With HSE06, we obtain for the (110) surface of Al5AgTi4 (P4/mmm) (t_film = 4.0 Å) a calculated energy gap of 0.0 eV.
Calculations on the (010) surface of Al3Ga2As4Sb (Imm2) (t_film = 8.2 Å) with r2SCAN yield a calculated energy gap of 1.1 eV.
Calculations on the (100) surface of AlIn5 (Cmmm) (t_film = 10.1 Å) with BEEF-vdW yield a calculated energy gap of 0.0 eV.
Calculations on the (10-11) surface of Hf2CN4 (P-3m1) (14.2 Å film) with WC yield a calculated energy gap of 2.6 eV.
Calculations on the (100) surface of Zn5Ir2La5 (C2/m) (t_film = 17.2 Å) with HSE12s yield a calculated energy gap of 0.0 eV.
Calculations on the (101) surface of Mg2La3In (P4/mmm) (14.8 Å film) with r²SCAN+SOC yield a calculated energy gap of 0.0 eV.
Calculations on the (11-20) surface of Zn4BeS5 (R3m) (t_film = 3.7 Å) with HSE06 yield a calculated energy gap of 4.3 eV.
With r²SCAN+D3(BJ), we obtain for SnHfO4 (P2/c) a calculated energy gap of 4.2 eV.
With r2SCAN, we obtain for Ag4Pd4Ca3Sr (Pmm2) a calculated energy gap of 0.0 eV.
With LDA, we obtain for CuPtNb (P-6m2) a calculated energy gap of 0.0 eV.
With HSE06, we obtain for Ta2NiF12 (P-1) a calculated energy gap of 6.3 eV.
Calculations on a (010) film of MgCd4Se5 (about 9 Å thick ({110} on the underlying cubic axes), with S for the outermost Se) with HISS yield a calculated energy gap of 3.0 eV.
Calculations on TiCdCs2O4 (I-4) with LDA yield a calculated energy gap of 3.1 eV.
With PBEsol, we obtain for the (010) surface of Pb2SSe (Fmmm) (15.0 Å film) a calculated energy gap of 0.6 eV. As measured, bulk PbS0.5Se0.5 (alloy, Fm-3m) has a band gap of 0.33 eV (300 K).
Calculations on SrGeTeO6 (P312) with HSE06 yield a calculated energy gap of 5.2 eV.
Calculations on the (11-20) surface of Al2AsSb (P3m1) (t_film = 10.4 Å) with HSE06 yield a calculated energy gap of 1.7 eV.
With PBEsol, we obtain for the (10-11) surface of Zn4Pd2Pt3 (P-3m1) (t_film = 10.1 Å) a calculated energy gap of 0.0 eV.
Calculations on Zn6AuCu2Ta3 (Cmmm) with r²SCAN+rVV10 yield a calculated energy gap of 0.0 eV.
Calculations on Sc2Ga3AlN6 (Cmmm) with HSE06 yield a calculated energy gap of 1.7 eV.
Calculations on WMoSTeSe2 (Cm) with HSE06+D3 yield a calculated energy gap of 1.4 eV.
With MS-B86bl, we obtain for the (001) surface of PdTiP (Pnma) (t_film = 3.6 Å) a calculated energy gap of 0.0 eV.
With BEEF-vdW, we obtain for SnAuU (P63/mmc) a calculated energy gap of 0.0 eV. In the lab, it shows a band gap of 0 eV (CaIn2 type, metallic, no gap).
Calculations on Mn12Ge2SnSi (Fm-3) with PBEsol+DMFT yield a calculated energy gap of 0.0 eV.
Calculations on the (001) surface of CrHf2N3 (I4/mmm) (t_film = 13.1 Å) with r2SCAN yield a calculated energy gap of 0.0 eV.